DFT-PBEsol predicts that the (100) surface of SrIr2Si2 (I4/mmm) (12.3 Å film) has a density of states N(E) averaged over approximately EF ± 0.2 eV of 0.486 states/eV per atom.
AM05 predicts that the (001) surface of TiVO4 (C2/m) (18.5 Å film) has a maximum atom-resolved spin moment of 0.914 Bohr magnetons.
DFT-r2SCAN gives the V_Al× defect in Sc₃InAl₂N₆ (#10) (cell size N_atoms = 24) (remark: doubtful: the cell, or its vacuum, may be too small for this result) a calculated widest band gap in the vicinity of the Fermi level of 1.208 eV and a calculated ε(lowest unoccupied) − ε(highest occupied) of 0.000 eV.
rSCAN predicts that the (100) surface of Mg5S4Se (I4/mmm) (7.4 Å film) has a calculated band gap of 1.64 eV.
DFT-r2SCAN gives Fe₄Co₃Pd (#141) a second-order elastic constant C13 of 158.8 GPa, a second-order elastic constant C33 of 241.9 GPa, a second-order elastic constant C44 of 122.1 GPa, a maximum atom-resolved spin moment of 3.174 Bohr magnetons, a polycrystalline Poisson's ratio ν (Hill average) of 0.323 and a polycrystalline P-wave velocity of 5.757 km s⁻¹.
r2SCAN+rVV10 predicts that Se substituting for P in LaPd5P (P4/mmm) (1 in 4) has a density of states N(E) averaged over approximately EF ± 0.4 eV of 0.361 states/eV per atom.
r2SCAN+D3(BJ)-ATM predicts that the BaSr₂Sc₂O₆ (101) surface (#139) (film thickness 12.0 Å) has an E_surf of 0.88 J m⁻².
DFT-PBEsol gives a neutral K vacancy in KAuS3 (C2/c) (30-atom cell) a calculated widest band gap in the vicinity of the Fermi level of 1.376 eV and a calculated ε(lowest unoccupied) − ε(highest occupied) of 0.000 eV.
DFT-r2SCAN gives the SrAg₂GaSn (010) surface (#44) (film thickness 9.0 Å) a density of states N(E) averaged over approximately EF ± 0.2 eV of 0.537 states/eV per atom.
Experimentally, BaZrO3 (Pm-3m) has a band gap of 4.93 eV (powder, diffuse reflectance). BLYP gives barium zirconate (#140) a calculated widest band gap in the vicinity of the Fermi level of 3.424 eV and a calculated ε(lowest unoccupied) − ε(highest occupied) of 3.424 eV.
DFT-r2SCAN predicts that the W_V defect in ZrVAg (#129) (site fraction 1/8) has a substitution energy of -0.06 eV.
PET-OMAD-S (machine-learned potential) gives AlGa₃P₂Sb₂ (#6) a polycrystalline P-wave velocity of 4.773 km s⁻¹, a transverse sound velocity vt of the polycrystalline aggregate of 2.676 km s⁻¹ and a ΘD (elastic) of 307.6 K.
DFT-HSE06 predicts that CuBSe2 (C2/m) has a density of states N(E) averaged over approximately EF ± 0.4 eV of 0.152 states/eV per atom.
WC predicts that the V_La× defect in a sheet of LaH₂Cl (cell size N_atoms = 72) has a total magnetic moment per cell of 1 Bohr magnetons and a maximum atom-resolved spin moment of 0.179 Bohr magnetons.
DFT-HSE06 predicts that the W_Ti defect in Ti₂AlC MAX phase (site fraction 1/16) (remark: doubtful: it includes the strain energy of another functional's geometry) has a substitution energy of 0.88 eV.
As measured, undoped Ga0.25Al0.75As (alloy, F-43m) has a band gap of 2.0 eV (300 K, indirect, Schottky barrier photoresponse). DFT-HSE06 predicts that the V_Al× defect (site 5 of 6) in GaAl₃As₄ (#156) (cell size N_atoms = 64) (remark: doubtful: the moment doesn't fit the electron count, so bands are partly filled on this k-mesh) has a calculated widest band gap in the vicinity of the Fermi level of 0.953 eV, a calculated ε(lowest unoccupied) − ε(highest occupied) of 0.000 eV, a total magnetic moment per cell of 1.5 Bohr magnetons and a maximum atom-resolved spin moment of 0.299 Bohr magnetons.
DFT-r2SCAN predicts that the Rhᵢ× defect in Y₅Rh₂Pd (#69) (cell size N_atoms = 32) has a greatest distance moved by any host atom of 0.694 Å.
PET-OMAD-S (machine-learned potential) predicts that the V_Sc× defect (next to 3 Au, 4 Ga and 1 Zn) in Sc₄AuZnGa₂ (#166) (supercell size: 32 atoms, reference: pure elements) has a formation energy of 2.04 eV.
HSEsol predicts that CaZn3Al (I4mm) has a calculated band gap of 0.00 eV.
DFT-HSE06 gives the Nb_Mo× defect (next to 6 As) in NbMo₃As₆ (#8) (cell size N_atoms = 30) a density of states N(E) averaged over approximately EF ± 0.4 eV of 0.325 states/eV per atom.
DFT-r2SCAN gives the V_S× defect in gunningite (H₂ZnSO₅) (supercell size: 36 atoms, reference: pure elements) a formation energy of 13.90 eV.
DFT-r2SCAN gives the (100) surface of InAl2NP2 (Imm2) (7.5 Å film) an E_vac − E_CBM of 3.79 eV.
OFR2 predicts that epsilon-dititanium nitride has a density of states N(E) averaged over approximately EF ± 0.4 eV of 0.497 states/eV per atom.
DFT-r2SCAN predicts that the Pb_As defect (5-fold site) in Ba₂Ag₄SbAs₃ (#21) (site fraction 1/9) has a density of states N(E) averaged over approximately EF ± 0.4 eV of 0.332 states/eV per atom.